Computed values

- Re3B in Cmcm, under an applied pressure of 3 GPa: PBE calculated energy gap 0.00 eV [experiment: Re3B (Cmcm) at ambient pressure: band gap = 0 eV (a metal, no gap)]
- HgZnS2 in P3m1: Stillinger-Weber (force field) wavenumber of the lowest-lying optical phonon at the Brillouin zone centre (negative if imaginary) 30.72 1/cm
- HfZr2GeO8 in P-4m2: PBEsol ΔHf -2.99 eV atom⁻¹
- HfMoS4 in Cm: r²SCAN+D3(BJ) volume per atom 19.5 Å^3/atom